Calculated properties

Q: What does PET-OMat-S (machine-learned potential) give for HfMoFe4 (P63mc)?
A: The shear modulus (Hill average) is 60.77 GPa, the Young's modulus (Hill average) is 158.5 GPa, the elastic constant C11 is 210.8 GPa, the elastic constant C12 is 73.06 GPa, the elastic constant C13 is 101.0 GPa and the elastic constant C33 is 255.5 GPa.

Q: What does PBEsol give for the (0001) surface of ilmenite NiTiO3 (R-3) (18.1 Å film)?
A: The mean distance to the nearest neighbour is 1.890 Å, the distance between the film's outermost nuclei is 15.96 Å and the shortest distance between two atoms is 1.792 Å.

Q: What does PBE+rVV10L give for Cl substituting for O (4-fold site) in M'-YTaO4 (P2/c) (1 in 16)?
A: The calculated widest gap near the Fermi level is 3.438 eV and the calculated gap between filled and empty levels is 0.427 eV.
As measured, YTaO4 (P2/c) has an optical gap of 5.1 eV (at an unstated temperature, from absorption and luminescence, on a powder).

Task: estimate the PET-OMat-S (machine-learned potential) result for a neutral phosphorus interstitial in Al2BP3 (I-4m2) (30-atom cell, from the pure elements).
Answer: defect formation energy 0.49 eV